DFT results

rVV10 run on BiIn2SbTe6 (Pm) finished: ΔH_f = -0.20 eV atom⁻¹
GGA-PBEsol run on Cr6O (P-31m) finished: softest optical mode frequency at q = 0 (negative if unstable) = 111.9 1/cm
HSE run on rhombohedral AuScO2 (gold scandium oxide) (R-3m) finished: bulk elastic modulus = 148 GPa
r2SCAN+rVV10 run on CrRh2 (Immm) (remark: not the ground state; doubtful: a missing or small moment may come from starting with too little spin, or none) finished: average DOS within approximately ±0.2 eV of the Fermi level = 1.195 states/eV per atom
r²SCAN run on tetragonal YInO2S (P4mm) finished: ΔH_f = -2.49 eV atom⁻¹
mBJ run on monoclinic AlInGa2Sb3As (Cm) finished: reciprocal of the direction-averaged inverse hole effective mass = 0.140 m0
MACE-MPA-0 (machine-learned potential) run on monoclinic Ba2SnPbO6 (barium tin lead oxide) (C2/m), under uniaxial strain of -2% in the [100] direction finished: volume = 15.4 Å³/atom
r2SCAN+D3(BJ) run on Mg6TeS5 (Cm) finished: electron effective mass m* = 0.28 m0
r²SCAN run on orthorhombic Cs4Ag2TaNbSe8 (F222) finished: v_L (polycrystal) = 2.246 km s⁻¹, v_t (polycrystal) = 1.200 km s⁻¹, θ_D from elastic constants = 120.6 K
PBEsol+SOC run on Heusler MnCo2Sn, under +3.38% shear between [110] and [001] finished: average DOS within approximately ±0.2 eV of the Fermi level = 0.334 states/eV per atom, maximum atom-resolved spin moment = 3.164 μ_B, maximum on-site orbital magnetic moment (absolute value) = 0.034 μ_B [expt.: unstrained MnCo2Sn (L2_1, Fm-3m): ordered moment 3.6 μB (for Mn)]
DFT-LDA run on trigonal In4Ga2P3As3 (P3m1) finished: modulus of rigidity (Hill average) = 33.78 GPa, Young's modulus (Voigt–Reuss–Hill average) = 86.87 GPa, elastic stiffness c11 = 117.3 GPa, elastic stiffness c12 = 45.58 GPa, elastic stiffness c13 = 37.92 GPa, elastic stiffness c33 = 131.8 GPa
PBEsol+DMFT run on tetragonal Cu-Co-Pt-Ni compound Cu2Co2PtNi (P4/mmm), +0.5% isotropic strain within the (001) plane finished: maximum long-time d-shell magnetic moment in the paramagnetic phase = 1.513 μ_B, max. d-shell μ_inst = 1.834 μ_B, quasiparticle mass enhancement = 5.215
B3PW91 run on tetragonal CuIn2AsSe2 (I-4m2) finished: calculated band gap = 0.59 eV
TM run on monoclinic Ga3AlAsN3 (Pm) finished: average DOS within approximately ±0.2 eV of the Fermi level = 0.080 states/eV per atom
HSE run on monoclinic CoC2N2S2 (C2/m), at 1 GPa finished: calculated band gap = 2.68 eV [expt.: CoC2N2S2 (C2/m) at ambient pressure: band gap 3.2 eV (powder, diffuse reflectance)]
r²SCAN run on monoclinic Ag2PbBr4 (silver lead bromide) (C2/m), +1.5% biaxial strain parallel to (010), zero out-of-plane strain (remark: doubtful: it relaxed to a cell whose proportions differ from the given one's by over 8%; without LO-TO splitting) finished: highest-frequency Γ mode without LO–TO splitting = 149 1/cm
DFT-LDA run on CsTlO2 (R-3m) (remark: doubtful) finished: reciprocal of the direction-averaged inverse hole effective mass = 1.327 m0
PET-OMat-S (machine-learned potential) run on monoclinic Sr2AgAuO4 (strontium silver gold oxide) (C2/m), +1% biaxial strain parallel to (100), zero out-of-plane strain finished: softest optical mode frequency at q = 0 (negative if unstable) = 52.75 1/cm
GGA-PBEsol run on trigonal Pb3Se2Te (P-3m1) (remark: without LO-TO splitting) finished: highest-frequency Γ mode without LO–TO splitting = 142 1/cm
r²SCAN run on Cu2CdSiSTe2Se (Cm), +2.4% shear strain between [100] and [010] (remark: without LO-TO splitting) finished: highest-frequency Γ mode without LO–TO splitting = 435 1/cm
DFT-LDA run on monoclinic In3GaTe2SeS (Cm) finished: volume = 30.1 Å³/atom
r²SCAN run on orthorhombic K4Au4Se2TeS (Imm2) finished: electron effective mass m* = 0.45 m0
GGA-PBEsol run on full-Heusler Co2FeAl, under uniaxial strain of -3.6% in the [001] direction (remark: without LO-TO splitting) finished: highest-frequency Γ mode without LO–TO splitting = 375 1/cm
HISS run on orthorhombic Mg-Ru-Ga compound MgRuGa (Pmmm), +0.8% isotropic strain within the (100) plane finished: softest optical mode frequency at q = 0 (negative if unstable) = 153.4 1/cm
r²SCAN run on trigonal MgHgBe2Te4 (magnesium mercury beryllium telluride) (P3m1) finished: softest optical mode frequency at q = 0 (negative if unstable) = 20.70 1/cm
OFR2 run on cubic RaSnO3 (radium tin oxide) (Pm-3m) (remark: doubtful) finished: reciprocal of the direction-averaged inverse hole effective mass = 1.073 m0
HISS run on Ag3AsSe4 (P-43m), -1.6% biaxial strain in the (111) plane (remark: doubtful) finished: calculated band gap = 0.77 eV
WC run on triclinic PbGeSi (P-1) finished: average DOS within approximately ±0.4 eV of the Fermi level = 0.144 states/eV per atom
WC run on zinc-blende CdTe, under uniaxial strain of -0.5% in the [111] direction finished: calculated lowest direct band-gap energy E_dir = 0.523 eV [expt.: unstrained CdTe (F-43m): band gap 1.44 eV]
mTASK run on rhombohedral Ba2LaRuO6 (barium lanthanum ruthenium oxide) (R-3), under uniaxial strain of +1% in the [11-20] direction (remark: not the ground state) finished: maximum atom-resolved spin moment = 2.243 μ_B [expt.: unstrained Ba2LaRuO6 (P-1): ordered moment 1.96 μB (powder, for Ru, neutron diffraction)]
GGA-PBEsol run on Ag4Ni (C2/m) (remark: doubtful) finished: net magnetic moment μ = 0.01 Bohr magnetons per atom
r²SCAN run on orthorhombic Hf-Zr-Ga-Al compound Hf2ZrGa3Al6 (Fmmm), +0.8% isotropic strain within the (001) plane finished: volume = 17.4 Å³/atom